## GeSb₂Se₄, atomically thin sheet
rev-vdW-DF2 results
formation energy: -0.2 eV per atom

## Hf2CN (P4/mmm), 1 + 1 superlattice
DFT (LDA) results
density of states N(E) averaged over approximately E_F ± 0.4 eV: 0.221 states/eV per atom

## CdMgZn2Se2S2 (P3m1), 2 + 2 superlattice
PET-OMat-S+D3(BJ) (machine-learned potential) results
bulk modulus B: 59 GPa

## CdZnSSe (P3m1)
DFT (LDA) results
CBM effective mass: 0.10 m₀

## As₂Nb₃P₄Ta₃ (No. 25), 2/2 superlattice
DFT-PBE results
volume per atom: 17 Å3/atom

## N₂TaW (No. 187)
rSCAN results
density of states N(E) averaged over approximately E_F ± 0.4 eV: 0.392 states/eV per atom

## N₂WZr (No. 164), 1/1 superlattice
DFT-PBEsol results
density of states N(E) averaged over approximately E_F ± 0.4 eV: 0.320 states/eV per atom

## BCo (No. 63)
DFT-PBE results
volume per atom: 8 Å3/atom
experiment: BCo (Pnma): volume = 7.86 Å³/atom (diffraction)